Calculated properties

Compound; Space group; Case; Theory; Result; experimental value
triclinic Ti2NbN3 (titanium niobium nitride); P-1; Vac(Ti)^× center (site 1 of 2), 24-atom cell, from the pure elements; LDA; defect formation enthalpy ΔHf 3.70 eV; -
trigonal WMoS4 (tungsten molybdenum sulfide); P-3m1; molybdenum-site vanadium, 1 in 8; PBE+D3(BJ); "calculated maximum bandgap in the neighbourhood of the Fermi energy 0.561 eV; calculated energy of the lowest unoccupied state relative to the highest occupied state 0.000 eV"; undoped WMoS4 (alloy, P63/mmc): band gap 1.4 eV (photoluminescence at ambient conditions)